{"compound": "ZrPtGe", "space_group": "Pnma, no. 62", "system": "+1% isotropic strain within the (001) plane", "measured": "unstrained ZrPtGe (Pnma): volume = 16.91 Å³/atom (295 K, diffraction)", "method": "PET-OMat-S (machine-learned potential)", "V/N [Å3/atom]": 18}
{"compound": "Ti₂Zr₂CN₃", "space_group": "R3̄m, no. 166", "method": "DFT-PBEsol", "V/N [Å3/atom]": 11}
{"compound": "N", "space_group": "P1̄, no. 2", "system": "+1.5% uniaxial deformation along [010]", "method": "MACE-MPA-0+D3(BJ) (machine-learned potential)", "V/N [Å3/atom]": 24}
{"compound": "TaNb2Ru8Co", "space_group": "Cm", "system": "-1.5% biaxial strain in the (001) plane", "method": "MACE-MPA-0 (machine-learned potential)", "V/N [Å3/atom]": 14}